| Formula | Symmetry | Case | Theory | Volume [Å³/atom] | experimental value |
|---|---|---|---|---|---|
| pyrochlore lanthanum dititanate | Fd-3m | - | r2SCAN | 13 | La2Ti2O7 (P21): volume = 12.65 Å³/atom (diffraction) |
| rhombohedral Cr2H9N3 | R3m | - | r2SCAN+rVV10 | 9 | - |
| tetragonal Rh2HoSi2 | I4/mmm | - | r2SCAN | 16 | volume = 15.94 Å³/atom (diffraction) |
| monoclinic W3HfO8 | Pm | NSP calculation | r2SCAN | 11 | - |
| monoclinic iron tetrafluoride | P21/c | - | HSE06 | 15 | - |
| β-vanadium pentoxide | - | - | r2SCAN+U | 12 | V2O5 (Pmmn): volume = 12.65 Å³/atom (diffraction) |
| rhombohedral perovskite mercury titanate | R-3c | - | LDA | 11 | - |
| orthorhombic AlMnY | Imma | - | r2SCAN+rVV10 | 20 | - |
| monoclinic Fe2LiF7 | C2/c | - | PBE+U | 14 | - |
| tetragonal potassium ferrate(V) | I-42m | - | r2SCAN+U | 19 | K3FeO4 (Pnma): volume = 17.15 Å³/atom (diffraction) |
| hexagonal Al3Pt2Sr | P6/mmm | - | r2SCAN | 19 | - |
| orthorhombic PtCs2Te2 | Immm | - | r2SCAN+rVV10 | 37 | - |
| orthorhombic V2TiS4 | Pmna | - | r2SCAN | 17 | - |
| orthorhombic TlPH2 | Cmcm | NSP calculation | r2SCAN | 19 | - |
| orthorhombic MgO5 | Pmm2 | - | r2SCAN | 13 | - |
| orthorhombic BiSrLi | Pnma | - | HSEsol | 28 | - |